formula	space group	case	method	remark	result	measured
MgAl3GeN5	P21, #4	-	PBEsol	-	magnetization M 0.00 μB per atom	-
ZnSc2S4	Fd-3m	temperature: 300, mass of: Zn, mass: 24.3	Boltzmann equation in the hybrid HSE06, with Zn's mass set to 24.3	-	orientationally averaged κph at T = 300 K from the BTE with HSE06 force constants and an artificial mass for one element 10.43 W m⁻¹ K⁻¹; lattice thermal conductivity along the most conductive direction at 300 K from the Boltzmann transport equation (HSE06, atomic mass of one element changed) 10.43 W m⁻¹ K⁻¹; lattice thermal conductivity along the least conductive direction at 300 K (BTE, HSE06, atomic mass of one element changed) 10.43 W m⁻¹ K⁻¹; κph along the most conductive direction divided by κph along the least conductive at 300 K (Peierls–Boltzmann equation, HSE06, one element's mass artificially changed) 1.00; average isotopically pure lattice thermal conductivity at 300 K (BTE, HSE06, atomic mass of one element changed) 10.52 W m⁻¹ K⁻¹; mean relative phonon linewidth at 300 K (BTE, HSE06, one element's mass changed) 1.15 %	-
Mg2Zr7N9	P-3m1, #164	-	r2SCAN	-	modulus of elasticity in shear 145 GPa; modulus of elasticity in tension 359 GPa	-
TmBiO3	C2/c, #15	-	HSE06	-	volumetric mass density 8.99 g cm⁻³; energy relative to the most stable decomposition products 32 meV atom⁻¹	-
RhVO4 (rhodium vanadate)	I41md, #109	-	r2SCAN+U with independent particles and r2SCAN+U's gap, where absorption reaches 1 per μm	0.46 eV above the gap	threshold energy hν for an absorption coefficient of 1 per micron 0.84 eV	-
(NH4)2K10LiZn6RhF28	P1, #1	-	r2SCAN+rVV10	-	modulus of elasticity in shear 25 GPa; modulus of elasticity in tension 66 GPa	-
NaLiHgGeSe4	I-4, #82	-	r2SCAN+rVV10	-	ΔHf -0.73 eV atom⁻¹	-
HgCdIn4Se8	F-43m, #216	temperature: 300	r2SCAN	-	lattice contribution to the c-axis thermal conductivity at 300 K from Boltzmann transport theory at the r2SCAN level 1.37 W m⁻¹ K⁻¹	-
α-cristobalite silica	-	-	r2SCAN	-	V/N 14.3 A^3/atom	volume = 14.40 Å³/atom (338 K, diffraction)
ThIrH	P-6m2, #187	-	HSE06	-	calculated band gap 0.00 eV	-
Lu4Zr3O12	P-1, #2	-	r2SCAN, of the electrons alone, at long wavelengths	-	birefringence δ 0.054; refractive index 2.070	-
Ni2Cr2Ge2O9	P-3c1, #165	temperature: 300	HSE06	without scattering by spins	maximum directional lattice thermal conductivity κ_lat at T = 300 K (BTE with HSE06 force constants) 23.20 W m⁻¹ K⁻¹; isotropic average of κl at 300 K in the absence of isotopic disorder (HSE06 Boltzmann transport calculation) 22.11 W m⁻¹ K⁻¹; lattice thermal conductivity along the a axis at 300 K from the Boltzmann transport equation with HSE06 20.82 W m⁻¹ K⁻¹; κph,b (300 K, HSE06 BTE) 20.82 W m⁻¹ K⁻¹; c-axis lattice thermal conductivity at 300 K from the Boltzmann transport equation with HSE06 23.20 W m⁻¹ K⁻¹	-
pyrochlore tungsten(VI) oxide	-	-	r2SCAN	-	calculated minimum direct band gap 3.35 eV	WO3 (P21/c): smallest direct gap = 3.5 eV (direct optical gap, photoelectrochemical)
LiPd2Be15	P-6m2, #187	-	r2SCAN, at 300 K with vibrations	-	V(300 K) from r2SCAN with phonon contributions 9.27 A^3/atom	-
Na2ZnSnS4	I-42m, #121	window: 150 450	HSE06	-	HSE06 frequency of the most intense Raman mode in the 150–450 cm⁻¹ range 345 1/cm; absolute Raman efficiency of the dominant line in the 150 to 450 cm⁻¹ window at the HSE06 level 1957.5 10⁻⁹ per cm and steradian; HSE06 Raman efficiency summed over all non-longitudinal modes between 150 and 450 cm⁻¹ 2964.0 10⁻⁹ per cm and steradian; HSE06 peak area of the strongest Raman mode in the 150–450 cm⁻¹ region, normalized to the area of the entire spectrum 59 %; ω_max(Γ) in HSE06 without LO-TO splitting 383 1/cm	-
YBiTeO6	P212121, #19	-	HSE06	-	calculated band gap 4.26 eV	-
MgAlSbTe	Pna21, #33	(100) face	r2SCAN	-	surface energy σ 0.38 J m⁻²	-
Mn2Fe2AsSe2	P21/m, #11	-	r2SCAN	the magnetic order is undecided	largest local moment 4.37 μ_B; μ0M 0.00 T; magnitude of the spin polarization at the Fermi level 0.00 %; FM stabilisation energy against the most favourable competing order -36 meV per magnetic atom	-
Lu2CrThO8	P-42m, #111	temperature: 300	Boltzmann equation in r2SCAN	-	BTE-calculated mean phonon thermal conductivity κph at 300 K using the r²SCAN functional 5.26 W m⁻¹ K⁻¹; lattice thermal conductivity along the least conductive direction at 300 K (r2SCAN) 2.56 W m⁻¹ K⁻¹; maximum-to-minimum directional phonon thermal conductivity ratio at 300 K from the r²SCAN functional 2.6; mean relative phonon linewidth at 300 K (r2SCAN) 2.7 %; off-diagonal fraction κOD/κL at 300 K (BTE, r2SCAN) 7.21 %	-
ZnSi2C2	R-3m, #166	-	HSE06	-	V/N 12.5 A^3/atom	-
La3Th4N7	R3, #146	(10-11) face	r2SCAN	-	surface energy σ 1.27 J m⁻²	-
Tb2MnO4(PO4)	I-4m2, #119	(100) face	r2SCAN+rVV10	4f levels left out	E_vac − E_VBM 6.42 eV	-
Li3Hg	Pm-3m, #221	-	r2SCAN	-	width of the transparency window above the lowest plasmon 0.11 eV; bandwidth of hyperbolic dispersion 0.00 eV; C* (CIE L*C*h) 0.0; L* colour parameter 96; a* (CIE 1976 L*a*b*) 0.00; colour coordinate b* 0.0	-
Ga2AsTe	P-3m1, #164	carriers: electrons, level: amset-hse06, length: 16, thickness: 5, oxide: 1, gates: 2, supply: 0.7, off: -8, permittivity: 10.5	HSE06	-	electron mobility μe in the channel direction 550 cm2/V·s; POP scattering rate for electrons in the channel 12.6 per ps	-